Q: What does DFT (PBEsol) give for PtPb (P63/mmc)?
A: The atomic volume is 21.9 Å3/atom.
Experiment gives it a volume of 21.49 Å³/atom (diffraction).

Task: estimate the optB88-vdW result for La<sub>3</sub>Si<sub>2</sub> (#127).
Answer: atomic volume 27.9 Å3/atom

Q: What does r²SCAN+D3 give for tetragonal CsAuCl<sub>3</sub> perovskite?
A: The atomic volume is 29.6 Å3/atom.
As measured, CsAuCl3 (I4/mmm) has a volume of 30.49 Å³/atom (diffraction).

Q: What does HSEsol give for FeB-type thorium monosilicide?
A: The atomic volume is 23.8 Å3/atom.
Experiment gives ThSi (Pnma) a volume of 24.08 Å³/atom (diffraction).

Q: What does vdW-DF-cx give for cubic cesium sodium iron chloride?
A: The atomic volume is 27.3 Å3/atom.
Experimentally, Cs2NaFeCl6 (Fm-3m) has a volume of 27.64 Å³/atom (300 K, diffraction).

Q: What does optB88-vdW give for trippkeite (copper(II) metaarsenite)?
A: The atomic volume is 15.2 Å3/atom.
When CuAs2O4 (P42/mbc) is measured, the volume is 14.69 Å³/atom (diffraction).

Task: estimate the DFT (LDA) result for zinc-blende GaP (F-43m).
Answer: atomic volume 19.6 Å3/atom
When it is measured, the volume is 20.24 Å³/atom (diffraction).

Q: What does RPBE give for Cs<sub>2</sub>MgSn<sub>3</sub>Se<sub>8</sub> (#19) (remark: it relaxed far from the starting structure)?
A: The atomic volume is 43.2 Å3/atom.
Experimentally, it has a volume of 33.29 Å³/atom (293 K, diffraction).

Task: estimate the LAK result for Hf<sub>2</sub>Au (#139).
Answer: atomic volume 21.1 Å3/atom
In experiments on it, the volume is 20.19 Å³/atom (diffraction).

Q: What does vdW-DF2 give for L12 YPd<sub>3</sub> (#221)?
A: The atomic volume is 19.2 Å3/atom.
In the lab, it shows a volume of 16.83 Å³/atom (diffraction).

Task: estimate the DFT (LDA) result for alpha-SnO (P4/nmm).
Answer: atomic volume 16.5 Å3/atom
In experiments on it, the volume is 18.13 Å³/atom (296 K, diffraction).

Task: estimate the HSE06+D3 result for rock-salt titanium mononitride.
Answer: atomic volume 9.0 Å3/atom
When TiN (Fm-3m) is measured, the volume is 9.51 Å³/atom (diffraction).